Simulation summary

At the r²SCAN level, YTa3N6 in P21/m shows a V/N of 11.3 Å³ per atom. At the r²SCAN level, VW2Mo2 in C2/m shows a V/N of 15.3 Å³ per atom. At the HSE06 level, CuAl3As2Te2 in P-4m2 shows a V/N of 25.2 Å³ per atom. According to r2SCAN+D4, W2O3I2F2 in C2/m has a V/N of 19.4 Å³ per atom. When Ba2In2O5 (Ima2) is measured, the volume is 16.97 Å³/atom (diffraction). At the HSE06 level, orthorhombic Ba2In2O5 shows a V/N of 17.0 Å³ per atom. Experiment gives SrAgP (P63/mmc) a volume of 23.09 Å³/atom (diffraction). At the r²SCAN level, SrAgP in P63/mmc shows a V/N of 23.3 Å³ per atom. At the r2SCAN+U level, Zn(IO3)2 in P21 shows a V/N of 14.9 Å³ per atom. According to r²SCAN, ordered Hf0.2Zr0.8N in I4/m has a V/N of 12.0 Å³ per atom. According to r²SCAN, Tb2NiIr in P21/m has a V/N of 20.7 Å³ per atom. At the r²SCAN level, TlYTe4 in P4/nbm shows a V/N of 33.8 Å³ per atom. At the r2SCAN+rVV10 level, Li2HgGeO4 in I-42m shows a V/N of 11.6 Å³ per atom. According to HSE06, BaSr2MgSi2O8 in P-3m1 has a V/N of 13.1 Å³ per atom. At the r²SCAN level, Ti2Pt in Fd-3m shows a V/N of 16.8 Å³ per atom. At the HSEsol level, Sr7Mo4O19 in C2/m shows a V/N of 12.7 Å³ per atom. At the r2SCAN+U level, Cu2MgO4 in I41/amd shows a V/N of 11.2 Å³ per atom. According to GGA-PBEsol, CeNiIn in P-62m has a V/N of 20.0 Å³ per atom. According to r2SCANh, Ag2HgGeTe3S in P1 has a V/N of 29.6 Å³ per atom. At the r2SCAN+rVV10 level, Dy2CF2 in P-3m1 shows a V/N of 14.5 Å³ per atom. According to r²SCAN, Ca3La3Pt4 in Amm2 has a V/N of 26.1 Å³ per atom. According to r²SCAN, TiMn2Ga5 in I4/mmm has a V/N of 14.6 Å³ per atom. As measured, TiNBr (Pmmn) has a volume of 18.26 Å³/atom (diffraction). At the r2SCAN+D4 level, alpha-TiNBr in Pmmn shows a V/N of 18.4 Å³ per atom. According to rev-vdW-DF2, TiSBr in Pmmn has a V/N of 21.3 Å³ per atom. At the r²SCAN level, LaAu in Cmcm shows a V/N of 27.7 Å³ per atom. At the r²SCAN level, ordered ZnTe0.8S0.2 in I-4 shows a V/N of 26.5 Å³ per atom.